K2CaH3F (Immm), -1% biaxial strain in the (001) plane
functional: LDA
V/N: 17 Å³/atom

Ru2PtAl3 (Cmmm)
functional: HSE06
V/N: 13 Å³/atom

PdNi2InSb (P3m1, trigonal), pressure: 10 GPa
functional: MACE-MPA-0 (machine-learned potential)
V/N: 16 Å³/atom

wolframite-type InVO4 (P2/c, monoclinic), -1.5% isotropic strain within the (100) plane
functional: PBEsol
V/N: 11 Å³/atom
measured: unstrained InVO4 (Cmcm): volume 13.53 Å³/atom (diffraction)

Mo3WN4 (P-6m2)
functional: PET-OMat-S (machine-learned potential)
V/N: 10 Å³/atom

Y2CuO2 (I4/mmm, tetragonal)
functional: r2SCAN+D3(BJ)
V/N: 17 Å³/atom

NbNi2In (Fm-3m, cubic)
functional: PET-OMat-S (machine-learned potential)
V/N: 15 Å³/atom

CsIrTe2 (R-3m, rhombohedral), +0.75% [0001] uniaxial strain
functional: r²SCAN
V/N: 31 Å³/atom

Sr2PdIn3 (Cm, monoclinic)
functional: HISS
V/N: 28 Å³/atom

CsI2 (C2/m, monoclinic), +2% isotropic strain within the (100) plane
functional: PET-OMAD-S (machine-learned potential)
V/N: 53 Å³/atom

RaP2O6 (P-31m)
functional: PBEsol
V/N: 12 Å³/atom

MgCdZn2S4 (Cm, monoclinic)
functional: PET-OMat-S (machine-learned potential)
V/N: 22 Å³/atom

LiLuC2O6 (R-3)
functional: r2SCAN+D3(BJ)-ATM
V/N: 10 Å³/atom

K2ScSbS4 (P2/m, monoclinic)
functional: optB86b-vdW
V/N: 24 Å³/atom

Pd5Mg (Cmmm, orthorhombic)
functional: r²SCAN
V/N: 15 Å³/atom

Sn4S3Se (I4/mmm, tetragonal)
functional: PBEsol
V/N: 24 Å³/atom